Computed values

At the r2SCAN level, a manganese-for-cobalt substitution (next to 6 Si and 2 Zr) in Zr₃Co₂Ni₂Si₅ in Pmm2 (doped with 25% manganese) shows a density of states within about 0.4 eV of the Fermi energy of 0.344 states/eV per atom. According to PBEsol, neutral antisite carbon on the silicon sublattice (site 9 of 9) in ordered Ge₀.₅Si₄.₅C₂ in Cm (42-atom supercell) has a density of states within about 0.4 eV of the Fermi energy of 0.160 states/eV per atom. According to r2SCAN, a phosphorus-for-oxygen substitution (next to 2 Ir and 1 Ru) in RuIrO₄ in Cmmm (-1.5% biaxial strain in the (100) plane ({110} in the parent tetragonal cell), 1/16 doping) has a density of states within about 0.4 eV of the Fermi energy of 0.469 states/eV per atom. According to r2SCAN, a vanadium-for-tantalum substitution (site 1 of 2) in ordered Ta₀.₅Nb₀.₅C in P-6m2 (1/9 substitution) has a density of states within about 0.4 eV of the Fermi energy of 0.426 states/eV per atom. According to LDA, a neutral aluminum vacancy defect in 211 MAX phase V₂AlC (32-atom supercell) has a density of states within about 0.4 eV of the Fermi energy of 0.642 states/eV per atom. At the LDA level, LiGaTe₂ in R3m shows a density of states within about 0.4 eV of the Fermi energy of 0.108 states/eV per atom. Experiment gives Ag (Fm-3m) a shear modulus of 30.3 GPa (fcc), a Young's modulus of 82.7 GPa (isotropic), a C11 of 124 GPa (single crystal, 300 K), a C12 of 92 GPa (cubic, single crystal, 298 K, adiabatic) and a C44 of 43.7 GPa (single crystal, 293 K, isothermal). At the PBE level, Ag in Fm-3m shows a density of states within about 0.4 eV of the Fermi energy of 0.291 states/eV per atom, a shear modulus (VRH average) of 27.22 GPa, a Young's modulus (Voigt–Reuss–Hill average) of 74.00 GPa, a single-crystal elastic constant C11 of 104.1 GPa, a single-crystal elastic constant C12 of 79.56 GPa and a single-crystal elastic constant C44 of 46.03 GPa. According to PBE, a silicon-for-gallium substitution (site 3 of 4) in ordered GaAs₀.₂₅Sb₀.₇₅ in R3m (doped with 25% silicon) has a density of states within about 0.4 eV of the Fermi energy of 0.251 states/eV per atom. At the PBE level, Pb8SnSiGe2 in I4/mmm shows a density of states within about 0.4 eV of the Fermi energy of 0.404 states/eV per atom and a mixing energy relative to Pb₄SiGe and Pb₄SnGe in the P4/mmm structure of 0.472 meV per atom. At the PBE level, Nb substituting for V in TiVO4 in Cmmm (1 in 4) shows a density of states within about 0.4 eV of the Fermi energy of 0.342 states/eV per atom, a DOS spin polarization near E_F of 91.47 %, a total magnetization of the cell of 4 μB and a largest on-site spin moment of 1.210 μB. At the PBE level, a neutral interstitial oxygen atom in AlB2-type YB₂ (24-atom supercell) shows a density of states within about 0.4 eV of the Fermi energy of 0.286 states/eV per atom. At the PBE level, HfZrW4 in F-43m shows a density of states within about 0.4 eV of the Fermi energy of 0.474 states/eV per atom. At the optB88-vdW level, Hf substituting for V in VTiSi2 in Cmmm (1 in 8) shows a density of states within about 0.4 eV of the Fermi energy of 0.707 states/eV per atom. At the r2SCAN level, a substitutional silver dopant in Cu in Fm-3m (1/27 substitution) shows a density of states within about 0.4 eV of the Fermi energy of 0.286 states/eV per atom. According to r²SCAN+D3(BJ)-ATM, Y3Sc2InP6 in P3m1 has a density of states within about 0.4 eV of the Fermi energy of 0.115 states/eV per atom. According to GFN1-xTB (tight binding), a neutral germanium vacancy defect (site 3 of 3) in Si₂CGe in P3m1 (36-atom supercell) has a density of states within about 0.4 eV of the Fermi energy of 0.169 states/eV per atom. At the PBEsol level, neutral antisite niobium on the titanium sublattice (site 1 of 2) in HfNbTi₂O₈ in P1 (36-atom supercell) (remark: doubtful) shows a density of states within about 0.4 eV of the Fermi energy of 0.235 states/eV per atom. At the r2SCAN level, a tantalum-for-iridium substitution in CaIrO₃ in Cmcm (1/6 substitution) shows a density of states within about 0.4 eV of the Fermi energy of 0.259 states/eV per atom, a DOS spin polarization near E_F of -46.16 % and a largest on-site spin moment of 0.401 μB. At the PBE level, a germanium-for-silicon substitution in LaRuSi in P4/nmm (1/8 substitution) shows a density of states within about 0.4 eV of the Fermi energy of 0.701 states/eV per atom. At the PW91 level, Au in Fm-3m shows a density of states within about 0.4 eV of the Fermi energy of 0.301 states/eV per atom. According to r2SCAN, a silicon-for-nitrogen substitution (next to 6 In) in YIn₃N₄ in Pm-3m (1/16 substitution) has a density of states within about 0.4 eV of the Fermi energy of 0.209 states/eV per atom. At the PBE level, neutral antisite aluminum on the cobalt sublattice in CoAl₅ in P2/m (+2% biaxial strain in the (001) plane (cubic {111}), 24-atom supercell) shows a density of states within about 0.4 eV of the Fermi energy of 0.414 states/eV per atom. According to LDA, HfNbCN in R3m has a density of states within about 0.4 eV of the Fermi energy of 0.319 states/eV per atom. At the PBEsol level, a carbon-for-nitrogen substitution (next to 3 Mo and 3 W) in ordered W₀.₂₅Mo₀.₇₅N in P-6m2 (1/16 substitution) shows a density of states within about 0.4 eV of the Fermi energy of 0.391 states/eV per atom. According to PBE+D3(BJ), rock-salt SnP in Fm-3m has a density of states within about 0.4 eV of the Fermi energy of 0.338 states/eV per atom, a shear modulus (VRH average) of 44.52 GPa, a Young's modulus (Voigt–Reuss–Hill average) of 112.6 GPa, a single-crystal elastic constant C11 of 179.6 GPa, a single-crystal elastic constant C12 of 29.69 GPa and a single-crystal elastic constant C44 of 30.96 GPa. At the rSCAN level, NbSi₃C₄ in P3m1 shows a density of states within about 0.4 eV of the Fermi energy of 0.234 states/eV per atom. At the PBE level, a neutral molybdenum vacancy defect (site 1 of 2) in MoN in P6₃/mmc (32-atom supercell) shows a density of states within about 0.4 eV of the Fermi energy of 0.408 states/eV per atom. At the PBE level, neutral antisite zirconium on the niobium sublattice in ZrNbN₂ in P-6m2 (36-atom supercell) shows a density of states within about 0.4 eV of the Fermi energy of 0.382 states/eV per atom. According to PBE, Be₃La₂As₄ in P-6m2 has a density of states within about 0.4 eV of the Fermi energy of 0.209 states/eV per atom. At the r2SCAN level, a zirconium-for-niobium substitution (site 1 of 2) in HfNbAlC in P-6m2 (doped with 25% zirconium) shows a density of states within about 0.4 eV of the Fermi energy of 0.314 states/eV per atom. According to PBE, a neutral Pd vacancy in PdSe2 in Pa-3 (24-atom cell) has a density of states within about 0.4 eV of the Fermi energy of 0.574 states/eV per atom. According to rSCAN, a boron-for-carbon substitution in Si₃C in C2/m (doped with 25% boron) has a density of states within about 0.4 eV of the Fermi energy of 0.101 states/eV per atom.